Simulation summary

Calculations on MgCdTe$_2$ [No. 8] with PBEsol yield a volume of 33.7 Å³ per atom. With r2SCAN+D3(BJ), we obtain for Sn3Ge4C [P3m1] a volume of 23.7 Å³ per atom. Calculations on Ba$_3$SrO$_4$ [No. 221] with LDA yield a volume of 19.4 Å³ per atom. With PET-OMAD-S+D3(BJ) (machine-learned potential), we obtain for Sn$_2$GeS$_2$Se$_4$ [No. 156] (remark: doubtful: it relaxed to a cell whose proportions differ from the given one's by over 8%) a volume of 21.6 Å³ per atom. Calculations on Ta2NiPdAl2 [C2/m] with EAM (force field) (remark: doubtful: it relaxed to a cell whose proportions differ from the given one's by over 8%) yield a volume of 15.9 Å³ per atom. Calculations on BaYIn$_2$ [No. 123] with PET-OMAD-S (machine-learned potential) yield a volume of 30.6 Å³ per atom. With r2SCAN+rVV10, we obtain for SnGe$_3$Se$_2$STe [No. 6] a volume of 25.4 Å³ per atom. With PBEsol, we obtain for Zr$_5$TaPd$_2$Zn$_4$ [No. 139] a volume of 17.5 Å³ per atom. With TM, we obtain for HfMnFeP$_2$ [No. 22] a volume of 12.5 Å³ per atom. With PET-OMAD-S (machine-learned potential), we obtain for NbAu$_2$ [No. 191] a volume of 16.8 Å³ per atom. As measured, it has a volume of 16.89 Å³/atom (diffraction). Calculations on Mn$_4$Pd$_4$Ge [No. 139] with HSE06 (remark: not the ground state) yield a volume of 15.5 Å³ per atom. Calculations on ZnSiP$_2$ [No. 115] with r2SCAN yield a volume of 18.9 Å³ per atom. With PBEsol, we obtain for Y$_6$PO$_{12}$ [No. 148] a volume of 12.6 Å³ per atom. Calculations on Zn$_2$AlBiO$_6$ [No. 146] with r2SCAN yield a volume of 10.7 Å³ per atom. Calculations on Zr$_3$Nb$_3$N$_4$ [No. 155] with PBEsol yield a volume of 13.1 Å³ per atom. Calculations on VGa [No. 63] (+1.5% (001) biaxial strain) with GAM yield a volume of 14.5 Å³ per atom.